Simulation summary

When the (0001) surface of Li3As (P63/mmc) (15.6 Å film) is calculated with PBEsol, the average distance from each atom to its closest neighbor is 2.529 Å, the slab thickness between the outermost nuclei is 14.03 Å and the minimum nearest-neighbour distance is 2.497 Å.

We ran r²SCAN on hexagonal CuSe2 (P6_3/mmc) and found that its heat of formation is -0.11 eV per atom. Experiment gives CuSe2 (Pnnm) a formation enthalpy of -43.1 kJ/mol (powder, 298.15 K, calorimetry).

When Mg3PtPd2Ga3 (P-62m) is calculated with PBEsol, the cell volume per atom is 16.6 Å³/atom.

We ran LDA on the (11-20) surface of BaCaAs2 (P-6m2) (11.8 Å film) and found that its electron work function is 3.01 eV.

When the neutral point defect V_Pb (site 2 of 3) in triclinic Pb3CdSn3Te7 (P1) (28-atom cell, from the pure elements) is calculated with PBEsol, the formation energy is 1.27 eV.

We ran r²SCAN on Gd2S3-type Sc2O3 (Pnma) and found that its heat of formation is -3.72 eV per atom. Measurements on Sc2O3 (C-type (bcc), Ia-3) find a formation enthalpy of -1909 kJ/mol (298.15 K).

When the neutral point defect Mn_Pt (5-fold site) in tetragonal Ba2MnPt3Sn4 (P-4m2) (30-atom cell, from the pure elements) is calculated with PBEsol, the formation energy is 2.09 eV.

We ran PBEsol on the point defect Ta_V (site 2 of 3) in monoclinic V5S8 (C2/m) (1 in 10) and found that its density of states within about 0.4 eV of the Fermi energy is 0.662 states/eV per atom, its spin polarization ratio near the Fermi energy is 17.69 %, its total spin moment per cell is 2.925 Bohr magnetons and its maximum atom-resolved spin moment is 1.403 Bohr magnetons.

We ran r²SCAN+D3(BJ)-ATM on tetragonal CsRu2As2 (I4/mmm) and found that its theoretical bandgap energy is 0.00 eV.

When tetragonal Sc4Bi2O (I4/mmm) is calculated with PBEsol, the C33 is 121.6 GPa, the C44 is 14.65 GPa, the VRH Poisson's ratio is 0.348, the isotropic aggregate VP is 4.215 km/s, the isotropic aggregate VS is 2.036 km/s and the elastic-constant Debye temperature TD is 250.3 K.

When the point defect Ni_Mg in trirutile-type MgTa2O6 (1 in 4) is calculated with HSE06, the theoretical width of the largest electronic gap close to EF is 4.423 eV, the theoretical E_LUMO − E_HOMO is 4.423 eV, the total spin moment per cell is 2 Bohr magnetons and the maximum atom-resolved spin moment is 1.759 Bohr magnetons. Measurements on MgTa2O6 (P42/mnm) find an optical gap of 4.28 eV (at an unstated temperature, from the absorption edge in transmission, on a single crystal).

When the point defect Fe_Co in orthorhombic LaCoPdSb2 (Cmme) (1 in 6) is calculated with PBEsol, the substitutional energy is 0.56 eV.

When the neutral point defect V_Sn in tetragonal La9ScSn2 (P4/mmm) (24-atom cell) is calculated with r²SCAN+SOC, the density of states within about 0.4 eV of the Fermi energy is 1.387 states/eV per atom.

We ran PBEsol on orthorhombic KCNS and found that its heat of formation is -0.41 eV per atom. In experiments on it, the formation enthalpy is -200.2 kJ/mol (298 K).

When the point defect Sb_Te (site 3 of 4) in monoclinic ordered Mg0.25Cd0.75Te (Cm) (1 in 24) is calculated with r²SCAN, the lattice parameter a is 17.14 Å, the b is 4.597 Å, the c lattice constant is 8.007 Å, the avg. dopant–NN distance (4 neighbors) is 2.771 Å and the volumetric strain based on volume per atom is -0.066 %.

When Ba4Sr3Ca2 (C2/m) is calculated with PET-OMAD-S (machine-learned potential), the cell volume per atom is 51.1 Å³/atom.

When the neutral point defect V_Li in orthorhombic ordered Cs0.6Li0.4Br (Imm2) (30-atom cell) is calculated with r²SCAN+rVV10, the total spin moment per cell is 1 Bohr magnetons and the maximum atom-resolved spin moment is 0.393 Bohr magnetons.

We ran r²SCAN-L on tetragonal ordered ZnS0.75Te0.25 (I-42m) and found that its theoretical bandgap energy is 1.89 eV.

When Ti4Co3Pd (R-3m) is calculated with TM, the density of states within about 0.4 eV of the Fermi energy is 1.026 states/eV per atom, the spin polarization ratio near the Fermi energy is 18.50 % and the maximum atom-resolved spin moment is 1.184 Bohr magnetons.

We ran PBEsol on orthorhombic Sr2Ga3 (001) (Cmcm) (10.8 Å film) and found that its surface energy is 0.91 J/m2.

When orthorhombic CsPbBr3 (Cmcm) is calculated with LDA, the cell volume per atom is 34.7 Å³/atom. When CsPbBr3 (Pnma) is measured, the volume is 39.66 Å³/atom (293 K, diffraction).

When tetragonal CaPdAuGa2 (P4/nmm) is calculated with PET-OMat-S (machine-learned potential), the C44 is 26.21 GPa, the VRH Poisson's ratio is 0.399, the isotropic aggregate VP is 3.411 km/s, the isotropic aggregate VS is 1.401 km/s and the elastic-constant Debye temperature TD is 173.7 K.

When a sheet of Zr3TaSe8 (R-3m) (1 layer) is calculated with r²SCAN+D3(BJ), the density of states within about 0.2 eV of the Fermi energy is 0.373 states/eV per atom.

When trigonal Cd3ZnS3Te (P3m1) is calculated with TASK, the theoretical E_LUMO − E_HOMO is 1.097 eV.

We ran HISS on hexagonal Mg3RuPd2Sn3 (10-10) (P-62m) (13.1 Å film) and found that its electron work function is 4.40 eV.

When the (100) surface of BaScSi (P4/nmm) (11.9 Å film) is calculated with WC (remark: doubtful: it includes the strain energy of another functional's geometry), the surface energy is 0.93 J/m2.

We ran MACE-MPA-0 (machine-learned potential) on Ag4Co3IrTe8 (R-3m) and found that its C44 is 8.80 GPa, its highest zone-center phonon frequency of the computed cell is 245.8 cm⁻¹ and its VRH Poisson's ratio is 0.356.

When cubic TaW2Mo (110) (Fm-3m) (6.7 Å film) is calculated with PBEsol, the surface energy is 3.43 J/m2.

We ran r²SCAN on Pb substituting for Bi in BaSrBiSbO6 (R3) (1 in 4) and found that its maximum atom-resolved spin moment is 0.172 Bohr magnetons.

When V4C2PS (P-6m2) is calculated with r²SCAN, the C33 is 380.9 GPa, the C44 is 170.4 GPa, the VRH Poisson's ratio is 0.240, the isotropic aggregate VP is 8.675 km/s, the isotropic aggregate VS is 5.075 km/s and the elastic-constant Debye temperature TD is 750.8 K.

We ran SOGGA on tetragonal Cu2HgSnS4 (I-42m) and found that its cell volume per atom is 20.6 Å³/atom.

We ran PBEsol on the neutral point defect La_Li (site 2 of 3) in monoclinic Li3LaAt6 (C2) (30-atom cell, from the pure elements) and found that its formation energy is 0.70 eV.